DFT results

W2N3 (P63/mmc), Br substituting for N (3-fold site), 1 in 24; r2SCAN+D3(BJ); lattice parameter along the a axis 2.890 angstrom; c-axis lattice parameter 16.09 angstrom; mean dopant–neighbour distance over the 3 closest atoms 2.582 angstrom; lattice volume change on a per-atom basis 4.749 %
Au2Ag intermetallic (Pnma); DFT (r2SCAN); lattice parameter along the a axis 5.866 angstrom; b-axis lattice constant 4.047 angstrom; c-axis lattice parameter 8.809 angstrom
In8N3P2As3 (Pm); DFT (r2SCAN); lattice parameter along the a axis 6.914 angstrom; b-axis lattice constant 3.974 angstrom; c-axis lattice parameter 13.24 angstrom
Zn3Cd3Se5Te (P3m1), Au dopant on a Zn site (Au_{Zn}) (site 2 of 3), 1-in-12 replacement; DFT (r2SCAN); lattice parameter along the a axis 4.213 angstrom; c-axis lattice parameter 20.95 angstrom; mean dopant–neighbour distance over the 4 closest atoms 2.611 angstrom; lattice volume change on a per-atom basis 0.406 %
Al2GaAsSb2 (Cm); DFT (r2SCAN); lattice parameter along the a axis 14.07 angstrom; b-axis lattice constant 4.246 angstrom; c-axis lattice parameter 5.994 angstrom
tungsten(VI) oxide (WO3) (P4/nmm), Si dopant on a W site (Si_{W}), 1-in-8 replacement; DFT (r2SCAN); lattice parameter along the a axis 5.250 angstrom; c-axis lattice parameter 3.899 angstrom; mean dopant–neighbour distance over the 5 closest atoms 1.765 angstrom; lattice volume change on a per-atom basis -3.657 %
Ni9InSb2 (nickel indium antimonide) (P4/mmm), Ga dopant on an In site (Ga_{In}), 1-in-4 replacement; DFT (r2SCAN); lattice parameter along the a axis 3.680 angstrom; c-axis lattice parameter 11.01 angstrom; mean dopant–neighbour distance over the 12 closest atoms 2.550 angstrom; lattice volume change on a per-atom basis -0.992 %
Zn5NiSe8 (zinc nickel selenide) (F-43m); DFT (r2SCAN); lattice parameter along the a axis 10.53 angstrom; theoretical density 5.792 g/cm³; mean distance to the closest neighbouring atom 2.406 angstrom; average distance from Zn to its 4 nearest neighbors 2.538 angstrom
LaSeCl (Pnma); DFT (r2SCAN); lattice parameter along the a axis 7.647 angstrom; b-axis lattice constant 4.370 angstrom; c-axis lattice parameter 9.145 angstrom [experiment: a = 7.606, b = 4.335, c = 9.101 Å (on the paper's own axes)]
AgZn2MnS4 (I-42m), In substituting for Zn, 1 in 8; DFT (r2SCAN); lattice parameter along the a axis 5.442 angstrom; c-axis lattice parameter 11.36 angstrom; mean dopant–neighbour distance over the 4 closest atoms 2.475 angstrom; lattice volume change on a per-atom basis 2.255 %
Ti2TlC (titanium thallium carbide) (P63/mmc), N dopant on a C site (N_{C}), 1-in-8 replacement; DFT (r2SCAN); lattice parameter along the a axis 3.160 angstrom; c-axis lattice parameter 14.08 angstrom; mean dopant–neighbour distance over the 6 closest atoms 2.116 angstrom; lattice volume change on a per-atom basis -0.545 %
BaLaAu4 (I-4m2), Cu substituting for Au (site 1 of 2), 1 in 20; DFT (r2SCAN); lattice parameter along the a axis 4.272 angstrom; c-axis lattice parameter 17.57 angstrom; mean dopant–neighbour distance over the 3 closest atoms 2.519 angstrom; lattice volume change on a per-atom basis -0.839 %
Hg2Cd3Se4Te (P1); DFT (r2SCAN); lattice parameter along the a axis 4.417 angstrom; b-axis lattice constant 6.212 angstrom; c-axis lattice parameter 11.67 angstrom
Ba2TiTaO6 (barium titanium tantalum oxide) (Fm-3m), Mo dopant on a Ta site (Mo_{Ta}), 1-in-4 replacement; DFT (r2SCAN); lattice parameter along the a axis 8.101 angstrom; mean dopant–neighbour distance over the 6 closest atoms 2.098 angstrom; lattice volume change on a per-atom basis 0.006 %
Ag3Zn3In intermetallic (P63/m); DFT (r2SCAN); lattice parameter along the a axis 7.583 angstrom; c-axis lattice parameter 4.676 angstrom; theoretical density 9.049 g/cm³; mean distance to the closest neighbouring atom 2.722 angstrom; shortest interatomic contact 2.689 angstrom
YPd8Ga4 intermetallic (C2/m); DFT (r2SCAN); lattice parameter along the a axis 10.26 angstrom; b-axis lattice constant 8.783 angstrom; c-axis lattice parameter 5.304 angstrom